DFT results

| Compound | Symmetry | observed | Theory | Remark | Highest zone-center phonon frequency [cm-1] |
|---|---|---|---|---|---|
| tetragonal BaPb₄O₅ | No. 85 | - | HSEsol | without LO-TO splitting | 499 |
| orthorhombic Ge₅Si₃Se₈S₈ | No. 16 | - | HSEsol | without LO-TO splitting | 620 |
| tetragonal Ba₁₂Hf₆Zr₅TiO₃₆ | No. 123 | - | DFT (r2SCAN) | without LO-TO splitting | 810 |
| La2ScAlO6 | P21/c | - | DFT (r2SCAN) | without LO-TO splitting | 720 |
| tetragonal Al₂GeTe | No. 122 | - | r2SCANh | without LO-TO splitting | 392 |
| Ga2AlAs3 | P3m1 | - | HSEsol | without LO-TO splitting | 378 |
| orthorhombic SrO₂ (strontium peroxide) | No. 71 | SrO2 (I4/mmm): highest zone-centre phonon 865 cm⁻¹ (powder, Raman) | DFT (r2SCAN) | without LO-TO splitting | 884 |
| rhombohedral RbBiS₂ | No. 166 | - | DFT (r2SCAN) | without LO-TO splitting | 253 |